Simulation summary

Compound & Symmetry & Case & Functional & Remark & Result & experiment \\
\hline
B$_2$GeO$_6$Zn & R-3, rhombohedral & - & RPA@r2SCAN & - & formation energy from the elements -2.2 eV per atom & - \\
PtF$_{2}$Br$_{2}$ & Cmmm, no. 65 & - & LDA & - & bulk modulus B$_{0}$ 49 GPa & - \\
MgLaAg2 & R-3m & - & r²SCAN & - & lowest ω$_{opt}$(Γ) (< 0 if imaginary) 84.87 1/cm & - \\
BaInN & P4/nmm & - & r2SCAN+SOC & - & atomic volume 24 Å^3/atom & - \\
CdLa$_{3}$O & Pm-3m, no. 221 & -1% strain applied along the [110] axis & HSE06 & - & strain-induced change in total energy 0.837 meV/atom; tension-positive uniaxial stress -0.993 GPa & - \\
TiCoAl & I4mm, no. 107 & -0.5% strain applied along the [001] axis & WC & - & electronic DOS in a window of about ±0.2 eV centered on the Fermi energy 0.963 states/eV per atom; average Fermi velocity 2.220 10⁵ m/s & - \\
CsPtO6I & P312 & - & MACE-MPA-0 (machine-learned potential) & - & elastic modulus C$_{44}$ 3.75 GPa; ν (Hill average) 0.308; speed of sound (longitudinal, polycrystalline) 2.957 km/s; aggregate shear-wave velocity V$_{S}$ 1.556 km/s; θ$_{D}$ from elastic constants 194.0 K & - \\
Ti$_{3}$NbAl$_{4}$ & C2/m, no. 12 & - & PBEsol & - & bulk modulus B$_{0}$ 130 GPa & - \\
ordered NbSe$_{1.75}$S$_{0.25}$ & R3m, no. 160 & - & r2SCAN+D3(BJ)-ATM & - & atomic volume 22 Å^3/atom & - \\
Ca$_{2}$CN$_{2}$I$_{2}$ & C2/m, no. 12 & - & HSE06+BSE & - & electron–hole binding energy of the lowest direct excitonic state 0.671 eV; excitation energy of the lowest-lying bright excitonic state 4.421 eV; real part of the complex refractive index at 589 nm with excitonic effects 2.079 & - \\
TiCuGa$_{2}$ & P4/mmm, no. 123 & - & PET-OMAD-S (machine-learned potential) & - & formation energy from the elements -0.4 eV per atom & - \\
Al7P3As2Sb2 & R3m & on the lattice of Ga7P3As2Sb2 & GW (G0W0@r2SCAN) & - & theoretical E$_{g}$ 1.0 eV & - \\
CaF2 & Fm-3m & - & r2SCAN+D4 & - & atomic volume 13 Å^3/atom & volume = 13.59 Å³/atom (diffraction) \\
TaTi$_{2}$MoP$_{4}$ & Pmm2, no. 25 & - & r²SCAN & - & formation energy from the elements -1.0 eV per atom & - \\
W$_{2}$RuPt & Cmmm, no. 65 & - & rSCAN & - & atomic volume 15 Å^3/atom & - \\
Y$_{2}$NiZn & P4/mmm, no. 123 & - & PBEsol & without LO-TO splitting & ω$_{max}$(Γ) 178 1/cm & - \\
CsLiZnO$_{2}$ & I-4m2, no. 119 & - & PBEsol & - & elastic modulus C$_{33}$ 86.10 GPa; elastic modulus C$_{44}$ 12.82 GPa; ν (Hill average) 0.285; speed of sound (longitudinal, polycrystalline) 4.198 km/s; aggregate shear-wave velocity V$_{S}$ 2.302 km/s; θ$_{D}$ from elastic constants 311.3 K & - \\
Y$_{2}$ZnIn & P4/mmm, no. 123 & -1.2% strain applied along the [001] axis & r²SCAN & - & a-axis lattice constant 3.651 angstrom; c-axis lattice parameter 7.328 angstrom; D$_{calc}$ 6.088 g/cm^3; mean distance to the closest neighbouring atom 3.131 angstrom; minimum first-shell distance around Y 3.094 angstrom; longest center-to-vertex distance in the Y coordination polyhedron 3.916 angstrom & - \\
LiAgIn$_{2}$SeS$_{3}$ & P1, no. 1 & - & LDA & doubtful: it includes the strain energy of another functional's geometry & E$_{mix}$ (ref. LiAgIn$_{2}$S$_{4}$ and LiAgIn$_{2}$Se$_{4}$, both I-4) 1.783 meV/atom & - \\
beta-tungsten monoboride & Cmcm, no. 63 & - & PBEsol & - & atomic volume 10 Å^3/atom & WB (I41/amd): volume = 10.27 Å³/atom (diffraction) \\
Ca$_{3}$SeC$_{3}$ & P-6m2, no. 187 & - & rev-vdW-DF2 & - & elastic modulus C$_{13}$ 19.27 GPa; elastic modulus C$_{33}$ 131.3 GPa; elastic modulus C$_{44}$ 25.13 GPa; ν (Hill average) 0.285; speed of sound (longitudinal, polycrystalline) 5.913 km/s; aggregate shear-wave velocity V$_{S}$ 3.241 km/s & - \\
TaNb$_{2}$Sn$_{3}$Se$_{6}$ & P-62m, no. 189 & - & MACE-MPA-0 (machine-learned potential) & - & atomic volume 24 Å^3/atom & - \\
GeSi2 & I41/amd & -1% uniaxial strain along [100] & r²SCAN & without LO-TO splitting & ω$_{max}$(Γ) 496 1/cm & - \\
alpha-PbBiVO$_{5}$ & - & - & r²SCAN & - & lowest ω$_{opt}$(Γ) (< 0 if imaginary) 42.38 1/cm; mean clamped-ion dielectric constant 4.848; long-wavelength index of refraction (isotropic average) 2.202 & - \\